Simulation summary

Task: estimate the r2SCAN meta-GGA result for a neutral missing titanium atom (v_Ti) in intermetallic Ti4RhBi2 in #15 (cell size N_atoms = 28).
Answer: mean outward shift of the defect site's first shell of neighbours -0.032 Å and largest shift of a host atom 0.132 Å

Q: What does DFT (PBEsol) give for Be substituting for Mg in MgMoN2 in P63/mmc (1 in 8)?
A: The substitution energy is 1.36 eV.

Q: What does r2SCAN+SOC give for selenium on the antimony site (Se_Sb) (next to 4 Ga) in Ga3AlPSb3 in #38 (1 out of 12)?
A: The calculated gap between filled and empty levels is 0.000 eV.

Q: What does r2SCAN meta-GGA give for the (100) surface of Mn2ZrGe2 in I4/mmm (7.5 Å film)?
A: The magnetic moment is 1.50 μB per atom.

Task: estimate the DFT (PBEsol) result for tungsten on the zirconium site (W_Zr) (15-fold site) in zirconium aluminum nitride (Zr3AlN) in #63 (1 out of 18).
Answer: substitution energy 1.63 eV

Task: estimate the vdW-DF-C09 result for the (001) surface of IrBi2 in C2/m (11.7 Å film).
Answer: density of states within about 0.2 eV of the Fermi level 0.533 states/eV per atom

Task: estimate the r2SCAN meta-GGA result for Ba4Mg4SiGe3 in Pm (remark: doubtful: the gap is so narrow that the bands may be inverted).
Answer: electron effective mass 1.38 electron masses

Task: estimate the r2SCAN meta-GGA result for lanthanum palladium germanide (La2PdGe2) in #12.
Answer: lattice constant a 11.15 Å, lattice constant b 4.425 Å and lattice constant c 11.36 Å

Q: What does r2SCAN meta-GGA give for bismuth on the selenium site (Bi_Se) in Cu3SbSe4 in #215 (1 out of 16)?
A: The substitution energy is 1.33 eV.

Task: estimate the r2SCAN+D3(BJ) result for a neutral Ti-on-Zr antisite in ZrTiSe4 in C2/m (36-atom cell) (remark: doubtful: the average over energy may be far from the value at the Fermi level itself, and can even change the other way).
Answer: density of states within about 0.4 eV of the Fermi level 0.195 states/eV per atom

Q: What does vdW-DF-C09 give for the (0001) surface of rhodium nickel silicide (Rh4NiSi2) in #166 (13.1 Å thick)?
A: The magnetic moment is 0.11 μB per atom.

Task: estimate the HSE06 hybrid DFT result for intermetallic Mg2PdBi in #123.
Answer: calculated band gap 0.00 eV

Q: What does DFT (PBEsol) give for the (100) LiCe2O3H surface in #71 (6.9 Å thick)?
A: The work function is 2.35 eV.

Task: estimate the r2SCAN meta-GGA result for a neutral tin interstitial (Sn_i) in intermetallic Hf5Sn3 in #193 (cell size N_atoms = 32).
Answer: density of states within about 0.4 eV of the Fermi level 0.475 states/eV per atom

Q: What does r2SCAN meta-GGA give for gold on the chromium site (Au_Cr) in C11b Cr2Al in #139 (1 out of 18)?
A: The lattice constant a is 2.928 Å, the lattice constant c is 8.782 Å, the mean distance from the doped site to its 4 nearest neighbours is 2.533 Å and the change in volume per atom is 1.633 %.

Task: estimate the DFT (PBEsol) result for bismuth sulfide (Bi2S3) in #159.
Answer: electron effective mass 0.22 electron masses
In experiments on Bi2S3 (Pnma), the electron mass is 0.76 m_e (polycrystal, 3.4e+19 carriers per cm³, 295 K).